| crystal | space group | case | functional | result | measured |
|---|---|---|---|---|---|
| monoclinic MoNb₂HfN₄ | Cm | -0.75% uniaxial strain along [001] | GGA-PBE | mean atomic volume 11 Å³ per atom | - |
| tetragonal NaInO | P4/mmm | +2% biaxial strain in the (001) plane | GGA-PBEsol | unit-cell parameter a 3.414 Å; cell length c 4.429 Å; density 4.949 g/cm3; mean nearest-neighbour distance 2.281 Å; shortest Na nearest-neighbour distance 2.414 Å; longest Na–neighbour distance in the first coordination sphere 2.414 Å | - |
| cubic BTO | Pm3̄m | +3% biaxial strain in the (001) plane | HSE03 | calculated energy band gap 2.6 eV | unstrained BaTiO3 (Pm-3m): band gap = 3.41 eV (thermal gap from high-temperature equilibrium conductivity (above 600 C), conductivity minimum vs PO2) |
| monoclinic TiZr₆GeO₁₆ | C2 | - | r²SCAN | unit-cell parameter a 11.63 Å; b 5.032 Å; cell length c 10.07 Å; density 5.780 g/cm3; mean nearest-neighbour distance 1.962 Å; β (conventional cell) 115.8 ° | - |
| hexagonal Zn₃Se₂Te | P6₃mc | - | PET-OMAD-S+D3(BJ) (machine-learned potential) | formation energy per atom -0.5 eV atom⁻¹ | - |
| cubic PbAu₂ | Fd3̄m | +3.6% biaxial strain in the (110) plane, other dimensions held | SevenNet-0 (machine-learned potential) | strain energy 25.88 meV per atom; average of the two in-plane principal stresses (tension taken as positive) 4.549 GPa | - |
| cubic yttrium platinum bismuthide | F4̄3m | -3% biaxial strain in the (111) plane | GGA-PBEsol | unit-cell parameter a 6.579 Å; density 11.53 g/cm3; mean nearest-neighbour distance 2.822 Å; shortest Y nearest-neighbour distance 2.825 Å; longest Y–neighbour distance in the first coordination sphere 2.921 Å; strain component in the direction normal to (111) 2.730 % | unstrained YPtBi (half-Heusler, F-43m): a = 6.65 Å (powder X-ray diffraction) |
| cubic silver iodide | Fm3̄m | +1.6% biaxial strain in the (001) plane | HSE06@PBE | calculated energy band gap 1.4 eV | unstrained AgI (cubic): band gap = 2.8 eV |
| trigonal NbMnP₂ | P3̄m1 | at 3 GPa | rSCAN | density of states within about 0.2 eV of the Fermi energy 0.509 states/eV per atom; mean Fermi velocity ⟨vF⟩ 3.729 10⁵ m/s; spin polarization near the Fermi level -28.06 %; largest single-site spin moment (m_max) 2.575 μ_B | - |
| orthorhombic Cs₂TeSe₂ | Cmc2₁ | - | GGA-PBE | unit-cell parameter a 8.202 Å; b 11.88 Å; cell length c 8.456 Å; density 4.446 g/cm3; mean nearest-neighbour distance 3.031 Å; shortest Cs nearest-neighbour distance 3.679 Å | - |
| trigonal Al₂PAs | P3m1 | - | B3LYP | calculated direct gap Eg,dir 3.220 eV | - |
| Fe13Si3 | Pm-3m | - | GGA-PBEsol | calculated energy band gap 0.0 eV | - |
| SnSrTi2O6 | Amm2 | - | GGA-PBE | formation energy per atom -2.7 eV atom⁻¹ | - |
| GaAlBN3 | Amm2 | - | GGA-PBEsol | calculated direct gap Eg,dir 2.121 eV | - |
| monoclinic Al₂LuScS₆ | P2₁/c | - | SCAN | formation energy per atom -1.6 eV atom⁻¹ | - |
| L21 ZnNi₂Ge | - | at 3 GPa | rev-vdW-DF2 | mean atomic volume 12 Å³ per atom | - |
| monoclinic PdTiSi₂ | P2₁/m | -1.6% biaxial strain in the (100) plane | revPBE | calculated energy band gap 0.0 eV | - |
| orthorhombic CoRu₅NbTa | Immm | +3% uniaxial strain along [100] | MACE-MPA-0 (machine-learned potential) | strain energy 10.09 meV per atom; σ_uniaxial (tensile > 0) 7.160 GPa | - |
| orthorhombic HAlO₂ | Pmmn | - | MACE-MPA-0+D3(BJ) (machine-learned potential) | mean atomic volume 8 Å³ per atom | HAlO2 (Pnma): volume = 7.38 Å³/atom (diffraction) |
| La2TiFeO6 | P4/mmm | at 5 GPa | GGA-PBE | net magnetic moment μ 0.1 μB/atom | - |
| monoclinic AlNiLi₂O₄ | C2/m | - | SevenNet-l3i5 (machine-learned potential) | lowest optical-branch frequency at the BZ center (negative for an imaginary mode) -105.5 1/cm | - |
| triclinic Zn₃CdO₄ | P1 | P1 order with 42% unlike pairs | MACE-MPA-0+D3(BJ) (machine-learned potential) | energy relative to the Cm ordering 0.000 meV per atom | - |
| CrP | Fm-3m | - | MACE-MPA-0 (machine-learned potential) | formation energy per atom -0.2 eV atom⁻¹ | CrP (Pnma): formation enthalpy = -106.7 kJ/mol, or -0.5529 eV/atom (298 K) |
| rutile niobium dioxide | - | at 9 GPa | optB88-vdW | density of states within about 0.2 eV of the Fermi energy 0.455 states/eV per atom | - |